{"compound": "Hf4Pb2C3", "space_group": "P-3m1", "method": "r²SCAN", "mean atomic volume [Å³ per atom]": 17.7}
{"compound": "Ca2ScAlO5", "space_group": "Pnma, no. 62", "method": "r²SCAN", "theoretical density [g/cm3]": 3.38, "formation energy with respect to competing phases [meV atom⁻¹]": 24, "atomization energy per atom [eV per atom]": 6.31}
{"compound": "AgAlGeS4", "space_group": "I-4, no. 82", "system": "(1 1 0) facet, slab: large", "method": "the study of adsorption in HSE06 (starting from r2SCAN's structures)", "HSE06 adsorption energy of CO [eV]": -0.06}
{"compound": "SrRhGe3", "space_group": "P4/nmm, no. 129", "system": "(0 0 1) facet", "method": "r²SCAN", "remark": "on the Sr side of (001), next to Ge and Sr", "dissociation barrier of adsorbed H2 (r2SCAN) [eV]": 0.35, "activation barrier Ea for dissociative adsorption of H2(g) calculated with the r2SCAN functional [eV]": 0.24, "r2SCAN dissociative adsorption energy of H2 (adjacent fragments) [eV]": -0.13, "r²SCAN transition state energy for dissociative chemisorption of H2 [eV]": 0.24}
{"compound": "Li4In6Se11", "space_group": "C2, no. 5", "method": "r2SCAN+rVV10", "shear modulus G [GPa]": 15, "Young's modulus E [GPa]": 39}
{"compound": "rhombohedral LaGaO3", "space_group": "R-3c", "experimental value": "volume = 11.91 Å³/atom (diffraction)", "method": "r2SCAN+U", "mean atomic volume [Å³ per atom]": 11.8}
{"compound": "Fe8Ga", "space_group": "I4/mmm, no. 139", "system": "(1 1 0) facet", "method": "r²SCAN", "remark": "on the Fe side of (110), next to Fe", "dissociation barrier of adsorbed N2 (r2SCAN) [eV]": 1.40, "activation barrier Ea for dissociative adsorption of N2(g) calculated with the r2SCAN functional [eV]": 0.30, "r2SCAN dissociative adsorption energy of N2 (adjacent fragments) [eV]": -2.26, "r²SCAN transition state energy for dissociative chemisorption of N2 [eV]": 0.30}
{"compound": "Ti3TaO3N", "space_group": "Amm2, no. 38", "method": "r²SCAN", "theoretical density [g/cm3]": 7.63, "formation energy with respect to competing phases [meV atom⁻¹]": 47, "atomization energy per atom [eV per atom]": 6.85, "density of states at the Fermi energy [per eV per atom]": 0.10}